[DFT (PBEsol)] Ti2Nb3WN6 (P3m1): atomic volume = 10.0 Å^3/atom
[DFT (PBE)] Re2Cr (P-3m1), (10-10) in-plane biaxial strain of +1.2%: atomic volume = 14.3 Å^3/atom
[DFT-LDA] InGaPAs (Pmm2), (001) in-plane biaxial strain of -1.5%: atomic volume = 23.1 Å^3/atom
[rigid-ion Morse (force field)] MgZnO2 (P3m1), +1% biaxial strain in the (0001) plane: atomic volume = 11.9 Å^3/atom
[PBE+U] NaCr3O2F6 (P21/c): atomic volume = 11.7 Å^3/atom
[SevenNet-0 (machine-learned potential)] C15 TiCo2 (Fd-3m), uniaxial [001] strain of +1.5%: atomic volume = 12.3 Å^3/atom [experiment: unstrained TiCo2 (Fd-3m): volume = 12.55 Å³/atom (diffraction)]
[rev-vdW-DF2] Ge2BiSbS5 (R3m): atomic volume = 23.5 Å^3/atom
[DFT-LDA] In2GaAs3 (P63mc), (0001) in-plane biaxial strain of +0.5%: atomic volume = 26.0 Å^3/atom
[DFT-LDA] tr3-CaSi2, initial structure: R-3m, variant 1: atomic volume = 21.3 Å^3/atom [experiment: CaSi2 (P-3m1): volume = 22.25 Å³/atom (diffraction)]
[PBEsol+D3] K2SrH2Br2 (P4/mmm): atomic volume = 30.5 Å^3/atom
[revTPSS] Zr3Mo2Si3 (P63/mcm): atomic volume = 16.8 Å^3/atom
[PET-OMat-S (machine-learned potential)] wurtzite AlN (P63mc): atomic volume = 10.6 Å^3/atom [experiment: volume = 10.43 Å³/atom (diffraction)]
[PBE+D3] γ-CuI (F-43m), at 8 GPa: atomic volume = 24.6 Å^3/atom [experiment: CuI (F-43m) at ambient pressure: volume = 29.08 Å³/atom (diffraction)]
[r2SCAN meta-GGA] Ti2CN (P4/mmm): atomic volume = 9.8 Å^3/atom
[DFT (PBEsol)] PtIn2 (Fm-3m): atomic volume = 21.4 Å^3/atom [experiment: volume = 21.37 Å³/atom (diffraction)]
[DFT (PBEsol)] NaSn2As2 (R-3m), (0001) in-plane biaxial strain of -0.75%: atomic volume = 25.2 Å^3/atom [experiment: unstrained NaSn2As2 (R-3m): volume = 25.55 Å³/atom (diffraction)]
[PET-MAD-S 1.6 (machine-learned potential)] WC-type MoN (P-6m2), -2% uniaxial strain along [1-100]: atomic volume = 10.0 Å^3/atom [experiment: unstrained MoN (P63mc): volume = 10.01 Å³/atom (diffraction)]
[optB88-vdW] PdHgPb4 (I422), uniaxial [001] strain of -2%: atomic volume = 27.0 Å^3/atom
[r2SCAN+D3(BJ)] Au, uniaxial [001] strain of -1.6%: atomic volume = 17.5 Å^3/atom [experiment: unstrained Au (Fm-3m): volume = 16.96 Å³/atom (diffraction)]
[DFT (PBEsol)] BaScIr6Si4 (P6/mmm), pressurized to 3 GPa: atomic volume = 16.2 Å^3/atom
[PET-OMat-S (machine-learned potential)] MgSnN2 (P-6m2): atomic volume = 13.3 Å^3/atom
[DFT (PBEsol)] TaCo7 (P4/mmm): atomic volume = 11.1 Å^3/atom
[MACE-MPA-0 (machine-learned potential)] Ti3PtSi4 (Pm): atomic volume = 14.6 Å^3/atom
[DFT (PBE)] MoTaAs3 (C2/m): atomic volume = 18.3 Å^3/atom
[LCBOP (force field)] diamond (C), uniaxial [001] strain of -2%: atomic volume = 5.6 Å^3/atom [experiment: unstrained C (Fd-3m): volume = 5.67 Å³/atom (283 K, diffraction)]
[GFN1-xTB (tight binding)] GeC (R-3m): atomic volume = 12.9 Å^3/atom
[DFT (PBEsol)] W2MoGe2Si4 (Cm), uniaxial [010] strain of -3%: atomic volume = 13.6 Å^3/atom
[DFT (PBE)] TiSnS4 (Imma), (001) in-plane biaxial strain of -1.5%: atomic volume = 22.1 Å^3/atom
[SevenNet-0 (machine-learned potential)] fluorite-type CoSi2 (Fm-3m), uniaxial [111] strain of +2%: atomic volume = 12.9 Å^3/atom [experiment: unstrained CoSi2 (Fm-3m): volume = 12.87 Å³/atom (diffraction)]
[DFT (PBEsol)] BaGe (Cmcm): atomic volume = 31.9 Å^3/atom [experiment: volume = 32.45 Å³/atom (diffraction)]
[DFT (PBE)] HfZrNbN3 (Imm2), (100) in-plane biaxial strain of +1.5%: atomic volume = 11.8 Å^3/atom
[DFT (PBEsol)] Zr4Hf3N7 (C2/m), (001) in-plane biaxial strain of +2%: atomic volume = 11.9 Å^3/atom